{"compound": "B3N2As", "space_group": "C2/m", "system": "(100) surface, 16.2 Å film", "method": "DFT-LDA", "calculated band gap [eV]": 0.00}
{"compound": "indium aluminum gallium arsenide In₄AlGaAs₆", "space_group": "Cm, no. 8", "system": "(010)-oriented surface, 18.9 Å thick layer", "method": "PBE+D3(BJ)", "electron affinity χ [eV]": 4.28}
{"compound": "ordered GeS₀.₅Se₀.₅", "space_group": "Pmn2₁, no. 31", "method": "HSE06 hybrid DFT", "calculated band gap [eV]": 1.29, "measured": "GeS0.5Se0.5 (alloy, Pnma): band gap 1.38 eV (polarised absorption and photoreflectance)"}
{"compound": "Al₂NP", "space_group": "P3m1, no. 156", "method": "DFT (PBE)", "unit-cell parameter a [angstrom]": 3.489, "lattice parameter c [angstrom]": 5.795, "ρ [g cm⁻³]": 2.689, "mean distance to the closest neighbouring atom [angstrom]": 2.038, "minimum atomic pair distance r_min [angstrom]": 1.911}
{"compound": "MoW₂TeO₁₂", "space_group": "P1, no. 1", "method": "MACE-MPA-0 (machine-learned potential)", "isotropic shear modulus μ (Hill approximation) [GPa]": 77.41, "Hill-averaged Young's modulus [GPa]": 173.6, "highest Γ-point phonon frequency of the simulation cell [cm-1]": 976.4, "ν (Hill average)": 0.121, "polycrystalline longitudinal elastic wave velocity vl [km/s]": 5.578, "speed of sound (shear waves, polycrystal) [km/s]": 3.662}
{"compound": "Mg2ZnO3", "space_group": "P-3m1", "system": "(11-20) surface, 9.0 Å film", "method": "PBE+U", "ionization potential (IP) [eV]": 4.86}
{"compound": "lead tin bromide PbSnBr₄", "system": "two-dimensional crystal", "method": "rSCAN", "electron affinity χ [eV]": 4.22}
{"compound": "Ag-In-Sn compound AgInSn", "space_group": "P3m1, no. 156", "system": "(112̄0)-oriented surface, 5.0 Å thick layer", "method": "PET-OMat-S (machine-learned potential)", "surface energy [J m-2]": 0.40}